{"compound": "Co6ZrSiGe5", "space_group": "P6mm, No. 183", "system": "-1.5% (0001) biaxial strain", "method": "DFT-LDA", "remark": "doubtful: the average over energy may be far from the value at the Fermi level itself, and can even change the other way", "density of states within about 0.4 eV of the Fermi level [states/eV per atom]": 0.703}
{"compound": "scheelite-type CaSeO4", "system": "at the lattice parameters of CaMoO4", "method": "HSE06@PBE", "calculated smallest direct gap [eV]": 5.158}
{"compound": "TiSn3S4Se4", "space_group": "Cm, No. 8", "system": "+3% [100] uniaxial strain", "method": "DFT (PBEsol)", "energy relative to the unstrained cell [meV/atom]": 3.278, "uniaxial stress, positive in tension [GPa]": 1.530}
{"compound": "wurtzite CdTe", "space_group": "P63mc", "system": "-0.5% biaxial strain in the (0001) plane", "observed": "unstrained CdTe (P63mc): a = 4.57, c = 7.47 Å; unstrained CdTe (wurtzite, P63mc): density 5.9 g/cm³ (300 K)", "method": "DFT (PBEsol)", "lattice constant a [Å]": 4.562, "lattice constant c [Å]": 7.549, "density [g/cm³]": 5.857, "mean distance to the nearest neighbour [Å]": 2.804, "shortest distance from Te to its first shell of neighbours [Å]": 2.804, "longest distance from Te to its first shell of neighbours [Å]": 2.813}
{"compound": "SnGeO2", "system": "two-dimensional crystal", "method": "WC", "electron affinity [eV]": 2.53}
{"compound": "hexagonal Gd2O3", "space_group": "P-3m1", "system": "+2% biaxial strain in the (0001) plane", "observed": "unstrained Gd2O3 (Ia-3): volume 15.70 Å³/atom (diffraction)", "method": "rigid-ion Morse (force field)", "volume [Å³ per atom]": 15.1}
{"compound": "CrTaO4", "space_group": "I4_1md, No. 109", "system": "+3% (001) biaxial strain", "method": "SevenNet-0 (machine-learned potential)", "energy relative to the unstrained cell [meV/atom]": 18.82, "mean in-plane stress, positive in tension [GPa]": 8.568}
{"compound": "WMoSSe3", "space_group": "P3m1", "system": "+2% uniaxial strain along [11-20]", "method": "PBE+D3(BJ)", "calculated smallest direct gap [eV]": 0.938}
{"compound": "HfZr3N4", "space_group": "C2/m, No. 12", "method": "DFT (PBEsol)", "lowest optical phonon at the zone centre (negative if imaginary) [cm⁻¹]": 107.4}
{"compound": "BaY2Ta2O9", "space_group": "I4/mmm, No. 139", "system": "under 4 GPa", "method": "mBJ", "mean electron effective mass [electron masses]": 0.54}
{"compound": "TaW3O8", "space_group": "Pmmm, No. 47", "system": "-1.5% (100) biaxial strain", "method": "PET-OMAD-S (machine-learned potential)", "volume [Å³ per atom]": 11.0}
{"compound": "FePtNi2", "space_group": "P-6m2", "method": "DFT-LDA", "calculated band gap [eV]": 0.00}
{"compound": "pyrite PtP2", "method": "hybrid DFT (HSE06)", "calculated smallest direct gap [eV]": 2.206}
{"compound": "CuCl", "system": "two-dimensional crystal", "method": "rSCAN", "mean electron effective mass [electron masses]": 0.50}
{"compound": "SrTl", "space_group": "Pm-3m", "method": "PBE+D3", "remark": "without LO-TO splitting", "highest zone-center phonon frequency [cm⁻¹]": 85}
{"compound": "Nb2CN", "space_group": "P3m1, No. 156", "system": "-3% [1-100] uniaxial strain", "method": "DFT (PBE)", "lattice constant a [Å]": 3.235, "lattice constant c [Å]": 5.861, "density [g/cm³]": 6.472, "mean distance to the nearest neighbour [Å]": 2.031, "shortest distance from N to its first shell of neighbours [Å]": 2.030, "longest distance from N to its first shell of neighbours [Å]": 2.124}
{"compound": "Cu2SSe", "space_group": "P3m1, No. 156", "system": "+0.75% [0001] uniaxial strain", "method": "DFT-LDA", "calculated band gap [eV]": 0.00}
{"compound": "ScB2P3", "space_group": "Cmcm, No. 63", "method": "rev-vdW-DF2", "density [g/cm³]": 2.937, "mean distance to the nearest neighbour [Å]": 2.004, "lattice constant a [Å]": 3.278, "lattice constant b [Å]": 20.73, "lattice constant c [Å]": 5.308, "mean distance from the Sc site to its 3 nearest neighbours [Å]": 2.579}
{"compound": "B2NAs", "space_group": "P-3m1", "system": "on the lattice of B2NP", "method": "rev-vdW-DF2", "density of states within about 0.2 eV of the Fermi level [states/eV per atom]": 0.255}
{"compound": "Ni5AuSn2", "space_group": "Amm2, No. 38", "method": "DFT (r2SCAN)", "density of states within about 0.2 eV of the Fermi level [states/eV per atom]": 0.576}
{"compound": "3C-SiC", "space_group": "F-43m, No. 216", "system": "+1% biaxial strain parallel to (001), zero out-of-plane strain", "observed": "unstrained SiC (3C, F-43m): static permittivity 9.7 (300 K)", "method": "DFT (PBE)", "static dielectric constant": 10.5}
{"compound": "K2PbSnBr6", "space_group": "P4/m, No. 83", "system": "under 4 GPa", "method": "SevenNet-l3i5 (machine-learned potential)", "volume [Å³ per atom]": 33.3}
{"compound": "AgAsF4", "space_group": "Cmmm", "method": "DFT (PBEsol)", "formation energy [eV per atom]": -1.57}
{"compound": "Co2ZrSi2", "space_group": "I4/mmm", "method": "DFT (PBEsol)", "lowest optical phonon at the zone centre (negative if imaginary) [cm⁻¹]": 174.2}
{"compound": "RuMo2", "space_group": "I4/mmm", "method": "DFT (PBEsol)", "density [g/cm³]": 10.96, "mean distance to the nearest neighbour [Å]": 2.701, "lattice constant a [Å]": 2.718, "lattice constant c [Å]": 12.01, "mean distance from the Ru site to its 8 nearest neighbours [Å]": 2.701}
{"compound": "NbWAl6", "space_group": "P4/mmm, No. 123", "system": "under 4 GPa", "method": "DFT (r2SCAN)", "volume [Å³ per atom]": 14.9}
{"compound": "GeSi3O8", "space_group": "P2/m, No. 10", "method": "DFT-LDA", "hole mass (harmonic mean over directions) [m_e]": 1.268}
{"compound": "body-centered cubic Nb", "observed": "bulk modulus 170.3 GPa (bcc, polycrystal, 298 K)", "method": "DFT (PBEsol)", "bulk modulus [GPa]": 185}
{"compound": "Ba2ZrSnO6", "space_group": "P4/mmm", "observed": "BaZr0.5Sn0.5O3 (alloy, Pm-3m): band gap 4.2 eV (UV-vis diffuse reflectance at room temperature)", "method": "HSE06@PBE", "calculated smallest direct gap [eV]": 5.428}
{"compound": "CrCl3", "system": "two-dimensional crystal", "method": "DFT (PBEsol)", "electron affinity [eV]": 4.70}
{"compound": "In2GaAl3P6", "space_group": "Cm, No. 8", "system": "-1% [010] uniaxial strain", "method": "DFT (PBEsol)", "volume [Å³ per atom]": 21.8}
{"compound": "W3MoO12", "space_group": "P4/mmm, No. 123", "system": "+2.4% (110) biaxial strain", "method": "DFT (r2SCAN)", "strain normal to the (110) plane [%]": -1.834}